DFT results

In experiments on CrF2 (P21/c), the volume is 12.96 Å³/atom (diffraction). With r²SCAN+U, we obtain for CrF2 (P42/mmc) a volume of 51 Å³/atom.